Ge₅Si₂C [Cmm2, orthorhombic], at a pressure of 16 GPa by PET-OMat-S (machine-learned potential) -> lowest optical phonon at the zone centre (negative if imaginary) 70.11 cm⁻¹
La₂O₃ (lanthanum oxide) [C2/m, monoclinic] by HSE06 -> calculated band gap 5.3 eV; vs expt.: La2O3 (P-3m1): band gap 5.4 eV (single crystal, optical absorption edge)